{"compound": "rubidium dichloroiodate", "space_group": "P63/mmc, #194", "method": "rMS-RPBEl", "formation energy [eV/atom]": -1.13, "measured": "RbICl2 (Pnma): formation enthalpy -491.3 kJ/mol (powder, reaction calorimetry with aqueous silver nitrate)"}
{"compound": "BeAl2SiP4", "space_group": "I-42m, #121", "method": "GGA-PBEsol", "mean electron effective mass [m_e]": 0.35}
{"compound": "Hf4Nb4InSn", "space_group": "Cmmm", "method": "HSE", "calculated band gap [eV]": 0.00}
{"compound": "Ba2ZrSnO6 (barium zirconium tin oxide)", "space_group": "I4/m, #87", "method": "HSE", "calculated smallest direct gap [eV]": 5.989, "measured": "BaZr0.5Sn0.5O3 (alloy, Pm-3m): band gap 4.2 eV (UV-vis diffuse reflectance at room temperature)"}
{"compound": "rock-salt lead(II) telluride", "system": "under uniaxial strain of +2.25% in the [110] direction", "method": "N12", "volume [Å³/atom]": 34.4, "measured": "unstrained PbTe (Fm-3m): volume 33.73 Å³/atom (diffraction)"}
{"compound": "copper aluminum sulfide", "space_group": "P-4m2, #115", "method": "GGA-PBEsol", "lowest optical phonon at the zone centre (negative if imaginary) [cm⁻¹]": 99.56, "mean lattice thermal conductivity at 300 K [W/(m K)]": 11.46, "lattice thermal conductivity across the c axis at 300 K [W/(m K)]": 12.52, "mean lattice thermal conductivity at 300 K with a single isotope of each element [W/(m K)]": 11.56}
{"compound": "RaMgPH", "space_group": "P3m1", "system": "+0.5% biaxial strain in the (0001) plane", "method": "GGA-PBEsol", "calculated band gap [eV]": 1.79}
{"compound": "ZrTa2SiC2", "space_group": "P63mc", "method": "GGA-PBEsol", "lowest optical phonon at the zone centre (negative if imaginary) [cm⁻¹]": 58.28, "resistivity from phonons at 300 K (in the basal plane) [μΩ cm]": 18.65, "resistivity from phonons at 300 K (along c) [μΩ cm]": 22.37, "electron-phonon coupling constant λ": 0.467, "electrons' mean free path at 300 K [nm]": 7.136}
{"compound": "Mg2Zn2S3Te", "space_group": "R3m, #160", "system": "(0001) in-plane biaxial strain of -0.75%", "method": "r²SCAN", "volume [Å³/atom]": 23.2}
{"compound": "CsRbLiInH6", "space_group": "P3m1, #156", "method": "GGA-PBEsol", "lowest optical phonon at the zone centre (negative if imaginary) [cm⁻¹]": 45.03, "mean electronic relative permittivity": 3.776, "long-wavelength refractive index (mean over directions)": 1.943, "birefringence (extraordinary less ordinary index)": 0.079}
{"compound": "V3WSi2 (vanadium tungsten silicide)", "space_group": "Fmm2, #42", "system": "with the lattice vectors of Ta3WSi2", "method": "r²SCAN", "mean distance to the nearest neighbour [Å]": 2.578, "mean distance from the V site to its 15 nearest neighbours [Å]": 2.988}
{"compound": "Zr2PbGeS6Se2", "space_group": "Cm, #8", "system": "+1% (100) biaxial strain, out-of-plane dimension fixed", "method": "r2SCAN+D3(BJ)", "lowest optical phonon at the zone centre (negative if imaginary) [cm⁻¹]": 29.82}
{"compound": "Ba2TiPdO6 (barium titanium palladium oxide)", "space_group": "Fm-3m, #225", "method": "GGA-PBEsol", "lowest optical phonon at the zone centre (negative if imaginary) [cm⁻¹]": 129.4, "birefringence (extraordinary less ordinary index)": 0.000}
{"compound": "SrPbSn2O6 (strontium lead tin oxide)", "space_group": "Imm2, #44", "method": "HSE06+BSE", "refractive index at 589 nm with excitons": 2.324}
{"compound": "HgSbAs", "space_group": "R3m, #160", "method": "GGA-PBEsol", "lowest optical phonon at the zone centre (negative if imaginary) [cm⁻¹]": 46.03}
{"compound": "Cu2ZnSiSe2Te2", "space_group": "Fmm2", "system": "-1% uniaxial strain along [001]", "method": "GGA-PBEsol", "volume [Å³/atom]": 23.2}